First-principles data

TlPtBiO6 [P312]
functional: MACE-MPA-0 (machine-learned potential)
atomic volume: 14.0 A^3/atom

B2S2O9 [C2]
functional: r²SCAN+D3(BJ)
atomic volume: 10.5 A^3/atom

Zr3TaC2N2 [R-3m], (0001) biaxial strain, ε = +2%
functional: DFT-PBEsol
atomic volume: 12.1 A^3/atom

NiAgCu5 [R3m], (0001) biaxial strain, ε = +2%
functional: EAM (force field)
atomic volume: 13.0 A^3/atom

TaMo3Se6Te2 [Cm], +1% uniaxial strain along [100]
functional: rVV10
atomic volume: 23.2 A^3/atom

Rb3NiH6 [Fm-3m]
functional: DFT (r2SCAN)
atomic volume: 16.1 A^3/atom

bromine [I4/mmm]
functional: vdW-DF2
atomic volume: 32.6 A^3/atom
experiment: Br (Cmce): volume = 32.99 Å³/atom (170 K, diffraction)

Au8In2Bi [P-1], (100) biaxial strain, ε = -1.6%
functional: DFT (r2SCAN)
atomic volume: 20.4 A^3/atom

Ru4Co2NiAl7 [C2/m]
functional: DFT-PBEsol
atomic volume: 12.5 A^3/atom

TlAuS2 [Cmcm]
functional: PET-OMat-S (machine-learned potential)
atomic volume: 31.3 A^3/atom

ordered In0.5Al0.5Cl3 [C2]
functional: DFT (LDA)
atomic volume: 22.7 A^3/atom

Cd4Pd2GaAl [P-6m2]
functional: DFT (r2SCAN)
atomic volume: 18.5 A^3/atom

Ca2NbN3 [C2/c], (010) biaxial strain, ε = -1%
functional: SevenNet-l3i5+D3(BJ) (machine-learned potential)
atomic volume: 15.3 A^3/atom

SrCdO2 [P4/mmm]
functional: DFT-PBEsol
atomic volume: 14.9 A^3/atom

ordered Ge2.5Si1.5C3 [Cm]
functional: DFT (r2SCAN)
atomic volume: 12.8 A^3/atom

ZrMn4In [F-43m], FM configuration
functional: DFT-PBEsol
atomic volume: 13.5 A^3/atom

AlSbSe2Te [P3m1]
functional: r²SCAN+rVV10
atomic volume: 25.8 A^3/atom

Zr3AlN [Cmcm], +1% [010] uniaxial strain
functional: DFT-PBEsol
atomic volume: 17.2 A^3/atom

AgCuZnSnTe4 [C2]
functional: DFT-PBEsol
atomic volume: 29.6 A^3/atom

CuCo4 [I4/m]
functional: DFT-PBEsol
atomic volume: 10.5 A^3/atom

ZnSn3O4 [I4mm]
functional: rVV10
atomic volume: 18.1 A^3/atom

IrRhSi2 [P2_1/m]
functional: SevenNet-l3i5 (machine-learned potential)
atomic volume: 14.2 A^3/atom

CoCuAl2 [I4/mmm]
functional: DFT-PBEsol
atomic volume: 12.0 A^3/atom

VMn3Pd12 [P4/mmm]
functional: DFT (r2SCAN)
atomic volume: 14.8 A^3/atom